[GGA-PBEsol] rhombohedral ScFeO3 (scandium iron oxide) in R3c, No. 161: E_form = -2.40 eV/atom
[GGA-PBE] body-centered cubic silver: density ρ = 9.929 g cm⁻³, ⟨d_NN⟩ = 2.862 Å, a-axis lattice constant = 3.304 Å, mean Ag-site bond distance (CN = 8) = 2.862 Å; vs measured: Ag (Fm-3m): density = 10.5 g/cm³ (bulk)
[PET-OMat-S (machine-learned potential)] Ta3Nb2C5 in C2/m, +2.4% biaxial strain in the (001) plane: atomic volume = 11.7 A^3/atom
[r2SCAN+rVV10] tetragonal CGe2SnTa2 in I-4m2, No. 119 (remark: doubtful: it includes the strain energy of another functional's geometry): E_form = 0.26 eV/atom
[PBE0@PBE] rhombohedral Li8HfO6 (lithium hafnium oxide) in R-3, No. 148: calculated bandgap = 8.08 eV
[GGA-PBE] monoclinic Au4InSi (gold indium silicide) in C2, No. 5: average DOS within approximately ±0.2 eV of the Fermi level = 0.318 states/eV per atom
[GGA-PBEsol] CoCuGeSi in Pmc21, +2.4% uniaxial strain along [010], other dimensions held: average DOS within approximately ±0.2 eV of the Fermi level = 0.348 states/eV per atom, strain energy per atom = 4.019 meV atom⁻¹, uniaxial normal stress (compression negative) = 4.534 GPa
[GGA-PBEsol] Li2TaVSe6 in R3: calculated lowest direct bandgap = 0.387 eV
[GGA-PBE] double perovskite La2LiO6Ru (remark: not the ground state): a-axis lattice constant = 5.561 Å, lattice parameter b = 5.779 Å, c = 9.621 Å, density ρ = 6.330 g cm⁻³, ⟨d_NN⟩ = 2.071 Å, angle between the a and c axes of the conventional cell = 125.2 deg; vs measured: a = 5.553, b = 5.601 Å (295 K, powder X-ray diffraction, on the paper's own axes)
[GGA-PBEsol] cubic Mn4SnN4 (manganese tin nitride) in P-43m, No. 215 (remark: doubtful): magnetization M = 0.85 μ_B/atom
[rigid-ion Morse (force field)] CoZnO2 in P-6m2 (remark: doubtful: it relaxed to a cell whose proportions differ from the given one's by over 8%): Hill-averaged shear modulus G_H = 45.85 GPa, VRH Young's modulus = 124.4 GPa, single-crystal elastic constant C11 = 188.3 GPa, single-crystal elastic constant C12 = 154.7 GPa, single-crystal elastic constant C13 = 92.01 GPa, single-crystal elastic constant C33 = 247.5 GPa
[LDA] CoFe in P-6m2, +2% uniaxial strain along [0001], other dimensions held (remark: doubtful): average DOS within approximately ±0.2 eV of the Fermi level = 1.914 states/eV per atom, mean carrier speed at the Fermi energy = 2.414 10⁵ m/s, strain energy per atom = 8.075 meV atom⁻¹, uniaxial normal stress (compression negative) = 11.85 GPa
[GGA-PBEsol] orthorhombic La2TiO5 (lanthanum titanium oxide) in Pnma, No. 62, biaxially strained by -2% in the (001) plane: electron effective mass m* = 2.05 mₑ
[GGA-PBE] hexagonal intermetallic CaNi2Zn3 in P6/mmm, No. 191: a-axis lattice constant = 9.035 Å, c = 4.053 Å; vs measured: a = 8.981, c = 4.066 Å (single crystal, 298 K, single-crystal X-ray diffraction)
[LDA] monoclinic InAlS3 (indium aluminum sulfide) in Cm, No. 8, uniaxial strain ε = -1% along [010]: electron effective mass m* = 0.40 mₑ
[GW (G0W0 from PBE)] rhombohedral Sb2Se2Te in R3m, No. 160, biaxially strained by +1.5% in the (0001) plane (remark: doubtful: the step to a band edge, which was taken from another method's bands, may not hold here): calculated bandgap = 0.18 eV
[PET-OMAD-S (machine-learned potential)] tetragonal Mg2GaVP4 (magnesium gallium vanadium phosphide) in I-4, No. 82: softest optical mode frequency at q = 0 (negative if unstable) = 86.65 1/cm
[GGA-PBE] NiAs-type manganese selenide, biaxially strained by +1% in the (0001) plane: a-axis lattice constant = 3.822 Å, c = 6.113 Å, density ρ = 5.750 g cm⁻³, ⟨d_NN⟩ = 2.684 Å, minimum first-shell distance around Mn = 2.684 Å, longest Mn–neighbour distance in the first coordination sphere = 2.684 Å; vs measured: unstrained MnSe (Fm-3m): density = 5.55 g/cm³ (288 K); unstrained MnSe (NiAs type, P63/mmc): a = 3.87, c = 6.3 Å (powder, 4.2 K, neutron diffraction)
[WC] Cr3Si in Pm-3n: calculated bandgap = 0.00 eV; vs measured: band gap = 0 eV (A15, metallic, no gap)
[PET-MAD-S 1.6 (machine-learned potential)] hexagonal TaVN2 (tantalum vanadium nitride) in P-6m2, No. 187, biaxially strained by -1.2% in the (10-10) plane: strain energy per atom = 6.525 meV atom⁻¹, average in-plane stress (tensile positive) = -8.966 GPa
[PET-MAD-S 1.6 (machine-learned potential)] Sn2Hg3Se4Te in I4mm: Hill-averaged shear modulus G_H = 15.40 GPa, VRH Young's modulus = 40.17 GPa, single-crystal elastic constant C11 = 88.58 GPa, single-crystal elastic constant C12 = 45.35 GPa, single-crystal elastic constant C13 = 29.07 GPa, single-crystal elastic constant C33 = 23.93 GPa
[LDA] GeSnO2 in P4mm: atomic volume = 15.2 A^3/atom
[r²SCAN] cubic arsenic in Pm-3m, No. 221: B_0 = 91 GPa; vs measured: As (R-3m): bulk modulus = 63.1 GPa (298 K)
[SevenNet-l3i5 (machine-learned potential)] hexagonal Mg14AgSb (magnesium silver antimonide) in P-6m2, No. 187, uniaxial strain ε = +2% along [0001]: atomic volume = 22.5 A^3/atom
[PET-OMat-S (machine-learned potential)] hexagonal PdIrSi (palladium iridium silicide) in P-62m, No. 189 (remark: without LO-TO splitting): highest phonon wavenumber at q = 0 (without LO–TO splitting) = 378 1/cm
[HSE06@PBE] alpha-lithium iodate, biaxially strained by +1% in the (0001) plane: calculated lowest direct bandgap = 5.177 eV
[r²SCAN] hexagonal ScIn2AlO6 (scandium indium aluminum oxide) in P-6m2, No. 187, lattice fixed to that of ScGa2AlO6 (remark: doubtful): directionally averaged hole effective mass (harmonic mean) = 2.448 mₑ
[GGA-PBEsol] GeSi5N8 in I-4, +2% biaxial strain in the (001) plane: atomic volume = 10.1 A^3/atom
[GGA-PBEsol] cubic intermetallic TaCo2 in Fd-3m, No. 227, biaxially strained by -0.5% in the (111) plane: magnetization M = 0.21 μ_B/atom
[GGA-PBE] K2TaBiO6 in Fm-3m (remark: doubtful: the gap is so narrow that the bands may be inverted): directionally averaged hole effective mass (harmonic mean) = 1.482 mₑ
[MACE-MPA-0 (machine-learned potential)] MgMnSSe in R3m (remark: not the ground state): single-crystal elastic constant C44 = 33.73 GPa
[GGA-PBE] monoclinic ordered Ta0.5Nb0.5P in C2, No. 5, biaxially strained by +0.5% in the (010) plane: strain energy per atom = 0.882 meV atom⁻¹, average in-plane stress (tensile positive) = 1.902 GPa